Simulation summary

DFT-HSE06 gives Cd3S2Te in I-4m2 a volume of 28 Å3/atom.
DFT (LDA) predicts that BiSb3Se6 in No. 6 has a volume of 26 Å3/atom.
DFT-PBEsol predicts that AgAuZrMg in No. 216 has a volume of 18 Å3/atom.
DFT-PBEsol gives rocksalt cadmium oxide (-0.8% equibiaxial strain in (001)) a volume of 13 Å3/atom. Experiment gives unstrained CdO (Fm-3m) a volume of 12.95 Å³/atom (diffraction).